lead titanium oxide PbTi$_{2}$O$_{5}$ (Pmmn, orthorhombic)
functional: r²SCAN, harmonic
r2SCAN frequency of the lowest optical mode at Γ (negative values denote imaginary frequencies): 33 cm-1
highest q = 0 phonon frequency from the analytic part of the r2SCAN dynamical matrix: 870 cm-1
lowest phonon frequency at cell-doubling wave vectors from r2SCAN (negative values denote imaginary modes): 8 cm-1
largest imaginary phonon frequency (r2SCAN, given as negative, 0 if none): 0 cm-1
r²SCAN maximum phonon frequency ω$_{max}$: 950 cm-1
average phonon frequency (r2SCAN): 350 cm-1

α-BeCl$_{2}$
functional: r²SCAN+rVV10, harmonic
r2SCAN frequency of the lowest optical mode at Γ (negative values denote imaginary frequencies): 79 cm-1
highest q = 0 phonon frequency from the analytic part of the r2SCAN dynamical matrix: 694 cm-1
lowest phonon frequency at cell-doubling wave vectors from r2SCAN (negative values denote imaginary modes): 38 cm-1
largest imaginary phonon frequency (r2SCAN, given as negative, 0 if none): 0 cm-1
r²SCAN maximum phonon frequency ω$_{max}$: 709 cm-1
average phonon frequency (r2SCAN): 294 cm-1

hafnium titanium oxide Hf$_{2}$TiO$_{6}$ (Pbcn, orthorhombic)
functional: r²SCAN, harmonic
r2SCAN frequency of the lowest optical mode at Γ (negative values denote imaginary frequencies): 63 cm-1
highest q = 0 phonon frequency from the analytic part of the r2SCAN dynamical matrix: 820 cm-1
lowest phonon frequency at cell-doubling wave vectors from r2SCAN (negative values denote imaginary modes): 37 cm-1
largest imaginary phonon frequency (r2SCAN, given as negative, 0 if none): 0 cm-1
r²SCAN maximum phonon frequency ω$_{max}$: 822 cm-1
average phonon frequency (r2SCAN): 369 cm-1

Sr-Au-Sn compound Sr$_{2}$Au$_{2}$Sn (P4/mbm, tetragonal)
functional: r²SCAN, harmonic
r2SCAN frequency of the lowest optical mode at Γ (negative values denote imaginary frequencies): -12 cm-1
highest q = 0 phonon frequency from the analytic part of the r2SCAN dynamical matrix: 152 cm-1
lowest phonon frequency at cell-doubling wave vectors from r2SCAN (negative values denote imaginary modes): -23 cm-1
largest imaginary phonon frequency (r2SCAN, given as negative, 0 if none): -23 cm-1
r²SCAN maximum phonon frequency ω$_{max}$: 152 cm-1

calcium tungsten oxide CaWO$_{4}$ (I4$_{1}$/a, tetragonal)
functional: r²SCAN, harmonic
r2SCAN frequency of the lowest optical mode at Γ (negative values denote imaginary frequencies): 85 cm-1
highest q = 0 phonon frequency from the analytic part of the r2SCAN dynamical matrix: 925 cm-1
lowest phonon frequency at cell-doubling wave vectors from r2SCAN (negative values denote imaginary modes): 55 cm-1
largest imaginary phonon frequency (r2SCAN, given as negative, 0 if none): 0 cm-1
r²SCAN maximum phonon frequency ω$_{max}$: 931 cm-1
average phonon frequency (r2SCAN): 375 cm-1
experiment: highest zone-centre phonon = 911 cm⁻¹ (room-temperature Raman scattering)

Ti3CdC2 (P63/mmc), element: Cd, at: M
functional: r²SCAN, harmonic
r2SCAN frequency of the lowest optical mode at Γ (negative values denote imaginary frequencies): 48 cm-1
highest q = 0 phonon frequency from the analytic part of the r2SCAN dynamical matrix: 655 cm-1
lowest phonon frequency at cell-doubling wave vectors from r2SCAN (negative values denote imaginary modes): 28 cm-1
largest imaginary phonon frequency (r2SCAN, given as negative, 0 if none): 0 cm-1
r²SCAN maximum phonon frequency ω$_{max}$: 697 cm-1
average phonon frequency (r2SCAN): 357 cm-1

Ti8N5 (R-3m)
functional: r²SCAN, harmonic
r2SCAN frequency of the lowest optical mode at Γ (negative values denote imaginary frequencies): 225 cm-1
highest q = 0 phonon frequency from the analytic part of the r2SCAN dynamical matrix: 644 cm-1
lowest phonon frequency at cell-doubling wave vectors from r2SCAN (negative values denote imaginary modes): 85 cm-1
largest imaginary phonon frequency (r2SCAN, given as negative, 0 if none): 0 cm-1
r²SCAN maximum phonon frequency ω$_{max}$: 644 cm-1
average phonon frequency (r2SCAN): 376 cm-1

La-Fe-Sn compound La$_{6}$FeSn$_{2}$ (Fm$\bar{3}$m, cubic)
functional: r²SCAN, harmonic
r2SCAN frequency of the lowest optical mode at Γ (negative values denote imaginary frequencies): -18 cm-1
highest q = 0 phonon frequency from the analytic part of the r2SCAN dynamical matrix: 167 cm-1
lowest phonon frequency at cell-doubling wave vectors from r2SCAN (negative values denote imaginary modes): 33 cm-1
largest imaginary phonon frequency (r2SCAN, given as negative, 0 if none): -18 cm-1
r²SCAN maximum phonon frequency ω$_{max}$: 167 cm-1

K$_{2}$Ga$_{2}$Sb$_{2}$O$_{7}$ (P$\bar{3}$, trigonal), at: M
functional: r²SCAN, harmonic
r2SCAN frequency of the lowest optical mode at Γ (negative values denote imaginary frequencies): 35 cm-1
highest q = 0 phonon frequency from the analytic part of the r2SCAN dynamical matrix: 909 cm-1
lowest phonon frequency at cell-doubling wave vectors from r2SCAN (negative values denote imaginary modes): -9 cm-1
r²SCAN maximum phonon frequency ω$_{max}$: 926 cm-1
lowest phonon frequency at the M point (r2SCAN, negative if imaginary): -9 cm-1

copper vanadium oxide CuV$_{2}$O$_{6}$ (P$\bar{1}$, triclinic)
functional: harmonic phonons (r²SCAN+rVV10, with PBEsol+U's Born charges)
r2SCAN frequency of the lowest optical mode at Γ (negative values denote imaginary frequencies): 123 cm-1
highest q = 0 phonon frequency from the analytic part of the r2SCAN dynamical matrix: 921 cm-1
lowest phonon frequency at cell-doubling wave vectors from r2SCAN (negative values denote imaginary modes): 56 cm-1
largest imaginary phonon frequency (r2SCAN, given as negative, 0 if none): 0 cm-1
r²SCAN maximum phonon frequency ω$_{max}$: 963 cm-1
average phonon frequency (r2SCAN): 405 cm-1

magnesium mercury selenide MgHg$_{2}$Se$_{3}$ (Imm2, orthorhombic)
functional: r²SCAN, harmonic
r2SCAN frequency of the lowest optical mode at Γ (negative values denote imaginary frequencies): 22 cm-1
highest q = 0 phonon frequency from the analytic part of the r2SCAN dynamical matrix: 280 cm-1
lowest phonon frequency at cell-doubling wave vectors from r2SCAN (negative values denote imaginary modes): 19 cm-1
r²SCAN maximum phonon frequency ω$_{max}$: 292 cm-1

magnesium aluminum selenide Mg$_{3}$Al$_{2}$Se$_{6}$ (R$\bar{3}$m, rhombohedral)
functional: r²SCAN+rVV10, harmonic
r2SCAN frequency of the lowest optical mode at Γ (negative values denote imaginary frequencies): 33 cm-1
highest q = 0 phonon frequency from the analytic part of the r2SCAN dynamical matrix: 480 cm-1
lowest phonon frequency at cell-doubling wave vectors from r2SCAN (negative values denote imaginary modes): 12 cm-1
largest imaginary phonon frequency (r2SCAN, given as negative, 0 if none): 0 cm-1
r²SCAN maximum phonon frequency ω$_{max}$: 481 cm-1
average phonon frequency (r2SCAN): 192 cm-1

calcium platinum oxide Ca$_{2}$PtO$_{4}$ (Cmmm, orthorhombic)
functional: r²SCAN, harmonic
r2SCAN frequency of the lowest optical mode at Γ (negative values denote imaginary frequencies): 121 cm-1
highest q = 0 phonon frequency from the analytic part of the r2SCAN dynamical matrix: 544 cm-1
lowest phonon frequency at cell-doubling wave vectors from r2SCAN (negative values denote imaginary modes): 21 cm-1
largest imaginary phonon frequency (r2SCAN, given as negative, 0 if none): 0 cm-1
r²SCAN maximum phonon frequency ω$_{max}$: 608 cm-1
average phonon frequency (r2SCAN): 346 cm-1

Ag6Pb3ZnFe2S12 (I-4)
functional: r²SCAN, harmonic
r2SCAN frequency of the lowest optical mode at Γ (negative values denote imaginary frequencies): 24 cm-1
highest q = 0 phonon frequency from the analytic part of the r2SCAN dynamical matrix: 321 cm-1
lowest phonon frequency at cell-doubling wave vectors from r2SCAN (negative values denote imaginary modes): 14 cm-1
largest imaginary phonon frequency (r2SCAN, given as negative, 0 if none): 0 cm-1
r²SCAN maximum phonon frequency ω$_{max}$: 329 cm-1
average phonon frequency (r2SCAN): 158 cm-1

Ca6Zn2In (P-62m)
functional: r²SCAN+rVV10, harmonic
r2SCAN frequency of the lowest optical mode at Γ (negative values denote imaginary frequencies): 50 cm-1
highest q = 0 phonon frequency from the analytic part of the r2SCAN dynamical matrix: 219 cm-1
lowest phonon frequency at cell-doubling wave vectors from r2SCAN (negative values denote imaginary modes): 34 cm-1
largest imaginary phonon frequency (r2SCAN, given as negative, 0 if none): 0 cm-1
r²SCAN maximum phonon frequency ω$_{max}$: 220 cm-1
average phonon frequency (r2SCAN): 120 cm-1

barium tin sulfide BaSn$_{3}$S$_{4}$ (Pm, monoclinic)
functional: r²SCAN+rVV10, harmonic
r2SCAN frequency of the lowest optical mode at Γ (negative values denote imaginary frequencies): 49 cm-1
highest q = 0 phonon frequency from the analytic part of the r2SCAN dynamical matrix: 318 cm-1
lowest phonon frequency at cell-doubling wave vectors from r2SCAN (negative values denote imaginary modes): 24 cm-1
largest imaginary phonon frequency (r2SCAN, given as negative, 0 if none): 0 cm-1
r²SCAN maximum phonon frequency ω$_{max}$: 325 cm-1
average phonon frequency (r2SCAN): 148 cm-1